Computed values

Cd4HgS4Se(11-20) in R3m, No. 160, 6.2 Å thick film | DFT-r2SCAN | calculated lowest direct band-gap energy E_dir: 1.829 eV
calcium pyrovanadate(110) in C2/m, No. 12, 5.6 Å thick film | DFT-HSE06 | calculated lowest direct band-gap energy E_dir: 4.924 eV; vs expt.: bulk Ca2V2O7 (P-1): band gap = 2.67 eV (powder, UV-visible absorption edge)
AgZnAsO4(100) in I-4, No. 82, 7.5 Å thick film | DFT-HSE06 | calculated lowest direct band-gap energy E_dir: 2.812 eV
LaAuO3(100) in P2_1/m, No. 11, 11.4 Å thick film | DFT-HSE06 | calculated lowest direct band-gap energy E_dir: 3.336 eV
In4GaAs5(11-20) in R3m, No. 160, 6.4 Å thick film | LAK | calculated lowest direct band-gap energy E_dir: 1.102 eV; vs expt.: Ga0.2In0.8As (alloy, F-43m): band gap = 0.51 eV (film, 300 K, direct; epitaxial single crystal on (100) GaAs, n = 1e17-1e18 cm-3, electroreflectance)
PbClI in P3m1, No. 156, 2D form, number of layers: 4 | vdW-DF-cx | calculated lowest direct band-gap energy E_dir: 2.094 eV
Na2PtSe2(100) in Cmc2_1, No. 36, 3.7 Å thick film | DFT-PBEsol | calculated lowest direct band-gap energy E_dir: 1.127 eV
Re2SSeTe2 in P-1, No. 2 | HISS | calculated lowest direct band-gap energy E_dir: 1.501 eV | hole effective mass mh* harmonically averaged over directions: 0.538 m_e
Fr2MgF4 in I4/mmm | DFT-HSE06 | calculated lowest direct band-gap energy E_dir: 7.440 eV
Y3Sc2AlN6(010) in C2/m, No. 12, 14.7 Å thick film | HISS | calculated lowest direct band-gap energy E_dir: 1.813 eV
MgCd4S5(100) in I-4m2, No. 119, 6.2 Å thick film | DFT-HSE06 | calculated lowest direct band-gap energy E_dir: 2.842 eV
WMo2Se6 in Cm, sheet, 2 layers | r2SCAN+D3(BJ) | calculated lowest direct band-gap energy E_dir: 1.533 eV
La3BiSe2(10-10) in P-3m1, No. 164, 7.6 Å thick film | DFT-HSE06 (remark: doubtful: the gap is so narrow that the bands may be crossed or inverted) | calculated lowest direct band-gap energy E_dir: 0.065 eV
Ca2GeS4 in Fddd, No. 70 | HISS+SOC | calculated lowest direct band-gap energy E_dir: 3.700 eV | hole effective mass mh* harmonically averaged over directions: 0.860 m_e
layered perovskite NaLaTiO4(100), 5.6 Å thick film | DFT-HSE06 | calculated lowest direct band-gap energy E_dir: 4.246 eV
Li3LaAs2, slab cut parallel to the (10-10) plane, thickness ≈ 11 Å, Na substituted for the outermost Li | DFT-PBEsol (remark: doubtful: the gap is so narrow that the bands may be crossed or inverted) | calculated lowest direct band-gap energy E_dir: 0.129 eV
SrHgSn(11-20) in P6_3mc, No. 186, 4.9 Å thick film | HSE03 | calculated lowest direct band-gap energy E_dir: 0.305 eV
CaSnF6(001) in Fm-3m, No. 225, 12.7 Å thick film | WC | calculated lowest direct band-gap energy E_dir: 4.834 eV
Ba4SbTe2Cl(100) in I4/mmm, No. 139, 10.3 Å thick film | DFT-PBEsol | calculated lowest direct band-gap energy E_dir: 0.561 eV
InCu3O2(110) in Cmce, No. 64, 4.6 Å thick film | DFT-HSE06 | calculated lowest direct band-gap energy E_dir: 1.983 eV
CdHg2Se2Te(100) in Cmc2_1, No. 36, 6.6 Å thick film | HISS | calculated lowest direct band-gap energy E_dir: 2.503 eV
CaSn2Te3(11-20) in P-3m1, No. 164, 6.7 Å thick film | HISS | calculated lowest direct band-gap energy E_dir: 0.716 eV
Sn4SeTe3 in P2/c, (110) surface, 11.1 Å film | optB88-vdW | calculated lowest direct band-gap energy E_dir: 0.539 eV
Cd2Zn3S3Se2 in Imm2 | HSEsol+SOC | calculated lowest direct band-gap energy E_dir: 1.937 eV | hole effective mass mh* harmonically averaged over directions: 0.370 m_e
BaAsF(010) in C2/m, No. 12, 8.9 Å thick film | DFT-r2SCAN | calculated lowest direct band-gap energy E_dir: 0.432 eV
Mo2SeTe3 in Cm, No. 8, 2D form, number of layers: 3 | DFT-HSE06 | calculated lowest direct band-gap energy E_dir: 1.024 eV | hole effective mass mh* harmonically averaged over directions: 0.616 m_e
strontium peroxide(100) in Cmcm, No. 63, 7.7 Å thick film | GW (G0W0@r2SCAN) (remark: doubtful) | calculated lowest direct band-gap energy E_dir: 5.490 eV
Ca5ZnO6(010) in C2/m, No. 12, 10.0 Å thick film | HISS | calculated lowest direct band-gap energy E_dir: 3.684 eV
SrBeSbH(11-20) in P3m1, No. 156, 12.6 Å thick film | DFT-r2SCAN | calculated lowest direct band-gap energy E_dir: 1.818 eV
BaAgBiTe3(010) in P2_1/m, No. 11, 4.5 Å thick film | DFT-PBEsol | calculated lowest direct band-gap energy E_dir: 1.378 eV
MgZn3Te4(11-20) in P3m1, No. 156, 4.3 Å thick film | DFT-HSE06 | calculated lowest direct band-gap energy E_dir: 3.604 eV; vs expt.: bulk MgZn3Te4 (alloy, F-43m): band gap = 2.4 eV (UV-vis-NIR transmittance)
RbMgAgTe2, slab cut parallel to the (100) plane, thickness ≈ 9 Å, Se substituted for the outermost Te | GAM | calculated lowest direct band-gap energy E_dir: 0.964 eV